How well do first-principles methods describe Dy2Au2In (P4/mbm)?

Volume
- calculated, r2SCAN: 23.12 Å³/atom
- expt.: 22.99 Å³/atom (diffraction)